Simulation summary

1. rock-salt BrLi: r2SCAN meta-GGA relative permittivity εr (electronic contribution, averaged over directions) 3.215, long-wavelength refractive index n∞ averaged over polarisation directions 1.793, Δn (ne − no) 0.000 [observed: electronic permittivity 3.17, refractive index 1.78 (rocksalt, single crystal)]
2. In2Te5 [I4/m, tetragonal], +1.5% uniaxial strain parallel to [001]: GGA-PBEsol (remark: doubtful) relative permittivity εr (electronic contribution, averaged over directions) 16.11, long-wavelength refractive index n∞ averaged over polarisation directions 4.014
3. BiKTe2 [R-3m, rhombohedral]: GGA-PBE (remark: doubtful) relative permittivity εr (electronic contribution, averaged over directions) 11.51, long-wavelength refractive index n∞ averaged over polarisation directions 3.393
4. KCaCO3F [P-6m2], -1.2% biaxial strain in the (0001) plane: PBE+D3 relative permittivity εr (electronic contribution, averaged over directions) 2.451, long-wavelength refractive index n∞ averaged over polarisation directions 1.565, Δn (ne − no) -0.131
5. InAlN2 [P3m1], +1% biaxial strain in the (0001) plane: PBE+D3(BJ) (remark: doubtful) relative permittivity εr (electronic contribution, averaged over directions) 6.176
6. wurtzite OZn: GGA-PBE (remark: doubtful) relative permittivity εr (electronic contribution, averaged over directions) 5.104 [observed: electronic permittivity 3.7 (wurtzite, 298 K)]
7. tetragonal BaO3Ti [P4mm, tetragonal], +1% uniaxial strain parallel to [001]: GGA-PBEsol relative permittivity εr (electronic contribution, averaged over directions) 5.837, long-wavelength refractive index n∞ averaged over polarisation directions 2.416, Δn (ne − no) -0.210 [observed: unstrained BaO3Ti (P4mm): electronic permittivity 5.8 (from n squared), refractive index 2.365 (at 546 nm), size of the birefringence 0.064 (single crystal, at 600 nm)]
8. MoSSe [P-6m2, hexagonal], +1.6% biaxial (0001) strain at constant perpendicular cell length: PBE+D3(BJ) (remark: doubtful) relative permittivity εr (electronic contribution, averaged over directions) 13.86
9. cubic BaZrO3 [Pm-3m], -0.8% uniaxial strain along [110]: GGA-PBEsol relative permittivity εr (electronic contribution, averaged over directions) 4.944 [observed: unstrained BaZrO3 (Pm-3m): electronic permittivity 4]
10. CsCl-type IK: GGA-PBE relative permittivity εr (electronic contribution, averaged over directions) 3.217, long-wavelength refractive index n∞ averaged over polarisation directions 1.794, Δn (ne − no) 0.000 [observed: IK (Fm-3m): refractive index 1.6664 (at 589 nm, 293 K, relative to air); IK (cubic, Fm-3m): electronic permittivity 2.7]
11. O3SrTi [P4mm, tetragonal]: AM05 relative permittivity εr (electronic contribution, averaged over directions) 6.159, long-wavelength refractive index n∞ averaged over polarisation directions 2.482, Δn (ne − no) -0.061 [observed: O3SrTi (Pm-3m): refractive index 2.41 (visible light); O3SrTi (perovskite, Pm-3m): electronic permittivity 5.2; O3SrTi (phase not stated): size of the birefringence 0.0024 (single crystal, fully 18O-substituted, approximate low-temperature maximum, under 1.40 kV/cm along [110], rotating analyzer)]
12. AlO3Y [R-3c, rhombohedral]: GGA-PBEsol relative permittivity εr (electronic contribution, averaged over directions) 4.278, long-wavelength refractive index n∞ averaged over polarisation directions 2.068, Δn (ne − no) -0.048 [observed: AlO3Y (Pnma): refractive index 1.97 (mean index), size of the birefringence 0.017 (single crystal, at 589 nm); AlO3Y (orthorhombic distorted perovskite (Pbnm), Pnma): electronic permittivity 3.7 (single crystal, along c, 300 K, spectroscopic ellipsometry)]
13. BrCl3Mg2 [P3m1, trigonal]: PBE+D3 relative permittivity εr (electronic contribution, averaged over directions) 3.060
14. F4HgMg [Cmmm, orthorhombic], biaxially strained by -1.6% in the (100) plane: GGA-PBE relative permittivity εr (electronic contribution, averaged over directions) 2.628
15. rock-salt NaBr [Fm-3m]: PBEsol+D3(BJ) relative permittivity εr (electronic contribution, averaged over directions) 3.010, long-wavelength refractive index n∞ averaged over polarisation directions 1.735, Δn (ne − no) 0.000 [observed: electronic permittivity 2.62 (NaCl type), refractive index 1.641 (NaCl type, at 589 nm, 291 K)]
16. rock-salt PbTe [Fm-3m, cubic], uniaxially strained by +2% along [001], zero transverse strain: GGA-PBE (remark: doubtful) relative permittivity εr (electronic contribution, averaged over directions) 25.66, long-wavelength refractive index n∞ averaged over polarisation directions 5.066 [observed: unstrained PbTe (Fm-3m): refractive index 5.5 (at 10600 nm, 298 K); unstrained PbTe (cubic, Fm-3m): electronic permittivity 33]